Calculated properties

Sr8Zr7WO24 in P-1, no. 2 | r2SCAN0 | mean atomic volume: 13.6 Å³/atom
Zn2HfO4 in P4122 | HSE06 | mean atomic volume: 11.8 Å³/atom
CrTa2S6 in P-31m, no. 162 | r2SCAN+rVV10 | mean atomic volume: 19.4 Å³/atom
V2FeGe in P42/mmc | r²SCAN | mean atomic volume: 12.8 Å³/atom
Zr16O in P-3m1, no. 164, without spin polarization | r²SCAN | mean atomic volume: 22.3 Å³/atom
Bi2VO5 in Ama2 | r2SCAN+rVV10 | mean atomic volume: 13.7 Å³/atom
Sc4TaN5 in C2/m | r²SCAN | mean atomic volume: 11.1 Å³/atom
rock-salt ThGe | PBEsol | mean atomic volume: 27.2 Å³/atom [experimental value: volume 27.72 Å³/atom (diffraction)]